Computed values

| Compound | Symmetry | Case | lab value | Functional | Remark | Result |
|---|---|---|---|---|---|---|
| NaO2Cl | C2/c | - | - | DFT (PBEsol) | - | static k value 4.8 |
| Ca4O3F2 | C2/m | - | - | PBEsol+D3 | - | calculated band gap 4.26 eV |
| cotunnite hafnia | - | (001) biaxial strain, ε_∥ = +2.4%, ε_⊥ = 0 | - | MS-B86bl | - | strain energy per atom 17.40 meV atom⁻¹; mean in-plane stress (negative in compression) 11.57 GPa |
| Sn2Au2Ba | I4/mmm | - | Sn2Au2Ba (P4/nmm): volume 25.76 Å³/atom (273 K, diffraction) | DFT (PBEsol) | - | cell volume per atom 25.7 Å³ per atom |
| AlInPSb | Pmm2 | 1.5 GPa | - | TASK | - | calculated band gap 1.03 eV |
| ordered InSe0.75S0.25 | R3m | +1% uniaxial deformation along [11-20], cell otherwise fixed | - | rVV10 | - | strain energy per atom 0.574 meV atom⁻¹; tension-positive uniaxial stress 0.613 GPa |
| Zn2ScY | P4/mmm | - | - | DFT (PBEsol) | - | E_f -0.36 eV per atom |
| Ag3Zr2 | P4/nmm | (100) in-plane biaxial strain of +2% | - | DFT (r2SCAN) | without LO-TO splitting | highest phonon wavenumber at q = 0 (without LO–TO splitting) 212 cm⁻¹ |
| Mn2VAl3 | P4/mmm | - | - | MACE-MPA-0 (machine-learned potential) | - | lowest q = 0 optical phonon frequency ν_opt (minus sign if imaginary) 121.1 cm⁻¹ |
| Mg2CsCl5 | C2 | - | - | PET-OMat-S (machine-learned potential) | - | B_0 5 GPa |
| Pd8NbZr3 | C2/m | - | - | hybrid DFT (HSE06) | - | E_f -0.85 eV per atom |
| AlInCu2Se2S2 | P1 | - | - | HISS | - | cell volume per atom 21.4 Å³ per atom |
| potassium tribromide (KBr3) | R-3m | - | - | PET-OMAD-S (machine-learned potential) | - | E_f -1.03 eV per atom |
| Mo9W2Nb | Immm | (010) in-plane biaxial strain of -0.75% | - | hybrid DFT (HSE06) | - | average DOS within approximately ±0.4 eV of the Fermi level 0.427 states/eV per atom; strain energy per atom 2.843 meV atom⁻¹; mean in-plane stress (negative in compression) -3.995 GPa |
| Na4SiCN4 | C2/m | - | - | DFT (r2SCAN) | - | calculated band gap 1.42 eV |
| Al4Ga3Sb7 | R3m | - | - | DFT (r2SCAN) | - | reciprocal of the direction-averaged inverse hole effective mass 0.133 mₑ |